Benchmark for MoPt3Si4 (Pnma)

Volume. Calculations give 14.6 Å³/atom with PBEsol and 14.78 Å³/atom with r2SCAN. In the lab it is 14.63 Å³/atom (293 K, diffraction).